Calculated properties

DFT-LDA predicts that Ta2V3Cu intermetallic (space group R-3m) has a volume of 13.8 Å³ per atom.

DFT (PBEsol) predicts that Ir6Cd3AlGa2 (space group Cmmm) has a volume of 14.9 Å³ per atom.

Stillinger-Weber (force field) predicts that Zn3Cd2Se3Te2 (space group R3m) (-1% biaxial strain parallel to (11-20)) has a volume of 26.5 Å³ per atom.

r2SCAN meta-GGA predicts that HfPdCuIn intermetallic (space group Imm2) has a volume of 16.8 Å³ per atom.

r2SCAN meta-GGA predicts that 6H-zinc sulfide (space group P63mc) has a volume of 19.6 Å³ per atom. Experiment gives ZnS (8-layer polytype, P63mc) a volume of 19.71 Å³/atom (diffraction).

SOGGA predicts that oP10-chromium tetraboride has a volume of 7.2 Å³ per atom. When CrB4 (Immm) is measured, the volume is 7.48 Å³/atom (293 K, diffraction).

DFT (PBEsol) gives TiSnO4 (titanium tin oxide) (space group I-4m2) a volume of 12.7 Å³ per atom.

HSE06 hybrid DFT gives LaNiGa3 intermetallic (space group I4mm) a volume of 18.8 Å³ per atom.

DFT-LDA predicts that Zn2BeSeTe2 (space group P63mc) has a volume of 23.5 Å³ per atom.

HSE06 hybrid DFT predicts that AgZn2InS4 (space group I-42m) has a volume of 22.2 Å³ per atom.

rev-vdW-DF2 predicts that SnPdSeS2 (space group C2/m) has a volume of 24.8 Å³ per atom.

DFT (PBEsol) predicts that Cu2InAlSe3S (space group P1) has a volume of 21.8 Å³ per atom.

PET-MAD-S 1.6 (machine-learned potential) predicts that YCsSTe (space group R3m) has a volume of 33.9 Å³ per atom.

LAK gives Ti3Cr2 intermetallic (space group R-3m) a volume of 15.2 Å³ per atom.

PET-OMat-S (machine-learned potential) predicts that RuAl2 intermetallic (space group I4/mmm) has a volume of 14.0 Å³ per atom.

HSE12s predicts that GeSi7C2 (space group R3m) (at 6 GPa) has a volume of 15.5 Å³ per atom.